Computed values

formula, space group, case, theory, remark, result, experiment
Sr2SiTe2Se2, P21/m, -, HSE06 hybrid DFT, -, computed least direct gap 2.03 eV; computed band gap with spin-orbit coupling 1.68 eV, -
ScBiS3, R3c, -, r²SCAN+rVV10, -, shear modulus 27 GPa; Young's modulus 71 GPa, -
Ba2GeSe4, P2_1/m, -, "the study of doping limits (r²SCAN, against HSE06's band edges)", -, n-type doping limit below the conduction-band bottom 0.51 eV, -
L12 ScAl3, Pm-3m, -, MS2, -, formation energy -0.46 eV/atom, "formation enthalpy = -174 kJ/mol (L12 ordered cubic, 300 K)"
LaAg2, Imma, -, r2SCAN meta-GGA, -, formation energy -0.30 eV/atom, -
Cu5O2(AsO4)2, P-1, -, r²SCAN+U, -, bulk modulus 92 GPa, -
AgSrO2, C2/m, -, r2SCAN meta-GGA, -, volume 15.4 Å³/atom, -
Sn2Mn3, Pnma, -, r2SCAN meta-GGA, -, bulk modulus 67 GPa, -
TiIn, P4/mmm, (101) surface, RPBE, -, adsorption energy of H by RPBE -0.60 eV; adsorption energy of OH by RPBE -1.22 eV; adsorption energy of H less that of OH by RPBE 0.62 eV, -
ruthenium(VIII) oxide (RuO4), P-43n, -, r²SCAN+rVV10, -, formation energy -0.69 eV/atom, RuO4 (phase not stated): formation enthalpy = -239.3 kJ/mol
yttrium molybdate (Y2Mo3O12), C2/c, (010) surface, the study of adsorption in HSE06+D4 (starting from r²SCAN's structures), -, adsorption energy of H by HSE06+D4 -0.24 eV, -
CsGeSe3, P-1, -, r²SCAN+rVV10, -, computed band gap 1.73 eV, -
Zn2La2O5, C2/c, -, HSE06 hybrid DFT, -, computed least direct gap 4.09 eV; computed band gap with spin-orbit coupling 4.09 eV, -
layered perovskite strontium pyroniobate, Cmc2_1, -, r2SCAN meta-GGA, -, electronic permittivity by r2SCAN 4.36, -
TlAs3O8, P-3, -, r2SCAN meta-GGA, -, shear modulus 28 GPa; Young's modulus 68 GPa, -
Sr4GeN4, C2/c, -, r2SCAN meta-GGA, -, volume 18.2 Å³/atom, -
Ca3As4, Fdd2, -, "the study of doping limits (r²SCAN+rVV10, against HSE06's band edges)", -, n-type doping limit below the conduction-band bottom -0.36 eV; p-type doping limit above the valence-band top -0.33 eV, -
La2CaS2F4, I4/mmm, -, "r²SCAN, for its lowest face", -, surface energy 0.53 J/m²; ionisation energy of the face 6.64 eV, -
Rh3ScGe2, P6_3/mmc, -, r2SCAN meta-GGA, -, formation energy -0.84 eV/atom, -
ZnCeLiAs2, P3m1, (10-11) surface, r²SCAN+rVV10, may be polar, surface energy 0.69 J/m2, -
HfSc2S4, Cmmm, -, r2SCAN meta-GGA, -, shear modulus 55 GPa; Young's modulus 134 GPa, -
BiSb7Te12, C2/m, -, r2SCAN meta-GGA, -, bulk modulus 22 GPa, -
Sn3Zn3Cu6Se4S8, Cm, -, HSE06 hybrid DFT, -, computed least direct gap 0.93 eV, -
Ba2Mg15Al2, R-3m, (10-11) surface, r²SCAN+rVV10, -, surface energy 0.78 J/m2, -
hafnium pentatelluride (HfTe5), Cmcm, -, r2SCAN meta-GGA, -, shear modulus 10 GPa; Young's modulus 25 GPa, -
Cu4Pd3Mn, Immm, (114) surface, r2SCAN meta-GGA, -, adsorption energy of F by r2SCAN -0.69 eV, -
BeZn24Mg11O36, Fmm2, -, r²SCANh, -, net magnetic moment 0.00 μB/atom, -
Ir2Fe3, C2/m, single gallium impurity atom, r2SCAN meta-GGA, -, heat of solution of Ga -0.56 eV; heat of solution of Ga at saturation 0.19 eV; change of volume by one atom of Ga 2.1 Å³, -
Be2AuTi2, P4/mbm, (001) surface, DFT (PBEsol), -, surface energy 2.46 J/m2, -
Cd2HgTe3, Cc, -, "the study of doping limits (r²SCAN+rVV10, against HSE06's band edges)", -, n-type doping limit below the conduction-band bottom -0.16 eV; p-type doping limit above the valence-band top -0.24 eV; lower doping limit -0.24 eV, -
TaInBa4O8, Cmmm, -, "the study of doping limits (r²SCAN, against HSE06's band edges)", -, n-type doping limit below the conduction-band bottom 0.96 eV; p-type doping limit above the valence-band top 0.81 eV, -
Ca8Mo15O32Te, P1, -, r²SCAN+U, -, net magnetic moment 0.00 μB/atom, -